With r2SCAN, we obtain for MnCoSi (P-62m) a mass density of 6.66 g/cm^3, an energy above the lowest-energy combination of other phases of 11 meV per atom, a cohesive energy per atom of 4.66 eV/atom and a total DOS at the Fermi energy of 0.38 per eV per atom.
With r2SCAN+U, we obtain for V7O8 (C2) a mass density of 5.18 g/cm^3 and an energy above the lowest-energy combination of other phases of 10 meV per atom.
Calculations on NbTeI3 (P2/c) with HSE06 yield a calculated band gap of 1.25 eV.
Calculations on EuTiO3(OH) (C2/m) (U: 5, valence: 3) with r2SCAN+U, with Eu³⁺ and U = 5 eV yield an uppermost filled 4f level position calculated with r2SCAN + Hubbard U of -3.1 eV and a lowest-lying empty 4f level position calculated with r2SCAN + Hubbard U of 2.5 eV.
With PBE, we obtain for TiNbCSe (P63mc) (no spin) a volume of 14.1 A^3/atom.
With r2SCAN, we obtain for Fe3Ir4Al (P4/mmm) an E_f of -0.41 eV/atom.
Calculations on ScCrN2 (Fd-3m) with r2SCAN+rVV10 yield a maximum on-site magnetic moment of 2.30 μ_B, a saturation magnetic polarisation Js of 0.00 T and an energy of the lowest non-ferromagnetic order relative to the ferromagnetic state of -153.7 meV per magnetic atom.
In the lab, LiMnO2 (Pmmn) shows a volume of 9.17 Å³/atom (diffraction). With r2SCAN+U+rVV10, we obtain for lithium manganese dioxide (Cm) a volume of 9.3 A^3/atom.
With r2SCAN+rVV10, we obtain for NaMn2AlO6 (C2/m) a volume of 10.3 A^3/atom.
Calculations on CsCoMoCl6 (F-43m) with r2SCAN+U yield a mass density of 3.38 g/cm^3 and an energy above the lowest-energy combination of other phases of 149 meV per atom.
With r2SCAN+U, we obtain for BiNiReO6 (Cc) a mass density of 6.74 g/cm^3 and an energy above the lowest-energy combination of other phases of 47 meV per atom.
With PBE, we obtain for ZrCr2H (C2/m) a volume of 12.0 A^3/atom.
With r2SCAN, we obtain for Ta2N3 (Cmcm) a volume of 10.5 A^3/atom.
Calculations on Y2NiSi3 (P6/mmm) with r2SCAN yield a shear modulus G of 81 GPa and a modulus of elasticity of 195 GPa.
In experiments on Sb (R-3m), the density is 6691 kg/m³ (293 K). In experiments on Sb (rhombohedral, R-3m), the cohesive energy is 262.3 kJ/mol (atomisation enthalpy at 298 K). With r2SCAN+rVV10, we obtain for Sb (Imma) a mass density of 6.64 g/cm^3, an energy above the lowest-energy combination of other phases of 5 meV per atom, a cohesive energy per atom of 2.79 eV/atom and a total DOS at the Fermi energy of 0.08 per eV per atom.
Calculations on CuTaS2 (Pnma) with HSE06 yield a calculated band gap of 0.22 eV.
Experimentally, BaSn3 (P63/mmc) has a volume of 30.93 Å³/atom (120 K, diffraction). With r2SCAN, we obtain for BaSn3 (R-3m) a volume of 31.8 A^3/atom.
Calculations on LaRhN (P4/mmm) with r2SCAN yield a net magnetic moment μ of 0.00 μB per atom.
In the lab, CsMgI3 (CsNiCl3 type, P63/mmc) shows a band gap of 4.8 eV (approximate value). With HSE06, we obtain for cesium magnesium triiodide (Pm-3m) a calculated direct band gap of 2.56 eV.
Calculations on NiMn2Se3 (P63/mcm) with r2SCAN+rVV10 yield a volume of 18.5 A^3/atom.
Calculations on K5Th2F13 (C2/m) with r2SCAN yield a net magnetic moment μ of 0.00 μB per atom.
With PBE, we obtain for Li3AlSb2 (I-42d) a calculated direct band gap of 1.05 eV.
Calculations on MnSiB (Cmcm) (NM calculation) with r2SCAN yield a calculated band gap of 0.00 eV.
Calculations on PdTiTeO6 (P312) with r2SCAN yield a volume of 11.8 A^3/atom.
In experiments on LiInTe2 (I-42d), the band gap is 1.46 eV (chalcopyrite). With HSE06, we obtain for chalcopyrite LiInTe2 (I-42d) a calculated band gap of 2.29 eV.
With PBE against the same structure, we obtain for beryllium aluminium oxide (Fd-3m) (compare: structure) an E_PBE − E_PBE(lower structure in the trial's report) of 54 meV per atom.
Calculations on FrAgAt2 (I-4m2) with r2SCAN+rVV10 yield an E_f of -0.83 eV/atom.
With r2SCAN+rVV10, we obtain for Ag3VS4 (Pmn21) a smaller of the donor d-orbital contribution to the VBM and the acceptor d-orbital contribution to the CBM of 27 %.
With r2SCAN+rVV10, we obtain for Hf4TaNb3O18 (P1) a mass density of 9.16 g/cm^3 and an energy above the lowest-energy combination of other phases of -5 meV per atom.
With r2SCAN, we obtain for MgS3 (P-421m) a net magnetic moment μ of 0.00 μB per atom.
Calculations on Ca3Rh8B6 (Fmmm) with PBE yield a mass density of 7.24 g/cm^3, an energy above the lowest-energy combination of other phases of -4 meV per atom, a cohesive energy per atom of 5.87 eV/atom and a total DOS at the Fermi energy of 0.30 per eV per atom.
With PBE, we obtain for Ca2BiF7 (Imm2) (compare: mixture) a DFT-PBE energy gap Eg of 5.11 eV.